According to r2SCAN, ZnGa6SnN8 (zinc gallium tin nitride) (space group P-42m, No. 111) has a CBM effective mass of 0.14 m_e. According to PBEsol, SrSb (strontium antimonide) (space group Immm, No. 71) has a lowest optical phonon frequency at Γ (imaginary shown as negative) of 58.04 cm^-1. According to r2SCAN, Mo2RuIr5Al4 intermetallic (space group I4/mmm, No. 139) (uniaxial [100] strain of +1.6%) has a lowest optical phonon frequency at Γ (imaginary shown as negative) of 97.51 cm^-1. At the HSE06 level, RbCsAs2H2 (space group Cm, No. 8) shows a highest Gamma-point phonon wavenumber of the calculated cell of 2042 cm^-1 and a formation energy referenced to the C2/m phases of CsAsH and RbAsH of 4.107 meV/atom. At the r2SCAN level, V3TaN (vanadium tantalum nitride) (space group Pm-3m, No. 221) shows a calculated bandgap of 0.00 eV. According to r2SCAN, Rh3Pt3Au2Zn4 intermetallic (space group I4/mmm, No. 139) (uniaxial [001] strain of -2.4%) has an atomic volume of 14.5 Å3/atom. According to PBEsol, AuSiAs (space group R3m, No. 160) (uniaxial [11-20] strain of +1.5%) has an atomic volume of 22.4 Å3/atom. At the PBEsol level, Si4Ge3Sn (space group P3m1) (remark: without LO-TO splitting) shows a maximum zone-center phonon frequency (no LO-TO splitting) of 451 cm^-1. At the LDA level, LiAlI4 (lithium tetraiodoaluminate) (space group I-4, No. 82) shows an atomic volume of 35.6 Å3/atom. According to r2SCAN, CuAuIn2 intermetallic (space group P4/mmm, No. 123) (at 10 GPa) (remark: doubtful) has a mean Fermi velocity ⟨vF⟩ of 10.71 10⁵ m/s. At the PBEsol level, Al4GaInP2Sb4 (space group Cm, No. 8) shows an atomic volume of 26.7 Å3/atom. At the PET-MAD-S 1.6 (machine-learned potential) level, Rb2I2BrCl3 (space group R3m, No. 160) shows an aggregate shear-wave velocity VS of 0.995 km s⁻¹ and a Debye temperature from elastic wave velocities of 102.0 K. According to HSE06, MgSc2Ni intermetallic (space group P4/mmm, No. 123) (remark: without LO-TO splitting) has a maximum zone-center phonon frequency (no LO-TO splitting) of 250 cm^-1. At the HSE06 level, Sr2Ga3Al intermetallic (space group P-6m2, No. 187) shows an atomic volume of 26.6 Å3/atom. At the HSE06 level, NbB3 (space group R-3m) (on the lattice of MoB3) (remark: without LO-TO splitting) shows a maximum zone-center phonon frequency (no LO-TO splitting) of 912 cm^-1. According to HSE06, Hf2NiS4 (space group Cm) has an atomic volume of 19.1 Å3/atom. According to r2SCAN, BeZnS2 (beryllium zinc sulfide) (space group I-42d, No. 122) has a lattice parameter a of 5.152 Å, a c-axis lattice parameter of 10.13 Å, a D_calc of 3.421 g/cm3, an average nearest-neighbor distance of 2.173 Å and a shortest Zn nearest-neighbor distance of 2.324 Å. At the r2SCAN+rVV10 level, ZnWO4 (space group C2/c) shows a formation energy of -2.12 eV per atom. In the lab, ZnWO4 (P2/c) shows a formation enthalpy of -1231 kJ/mol (298 K, Kubaschewski's thermochemical tables). According to HSE06, MoIrGe (space group F-43m) (remark: without LO-TO splitting) has a maximum zone-center phonon frequency (no LO-TO splitting) of 235 cm^-1. According to PBEsol, AgAlO2 (space group I-42d) has a relative total energy (P63/mmc phase taken as zero) of 142.0 meV/atom. According to r2SCAN, YNi2Zn4 intermetallic (space group I4/mmm, No. 139) has an atomic volume of 14.5 Å3/atom. At the PBEsol+U level, MnBaSO (space group P2_1/m, No. 11) (+2% (010) biaxial strain) shows a highest spin moment of any atom of 4.412 Bohr magnetons. At the r2SCAN+D3(BJ)-ATM level, AuK4HCl2 (space group P2/m, No. 10) shows a static k value of 7.0. At the LDA level, CaSiO3 (calcium metasilicate) (space group Imma, No. 74) shows an atomic volume of 8.9 Å3/atom. When CaSiO3 (P-1) is measured, the volume is 13.23 Å³/atom (diffraction).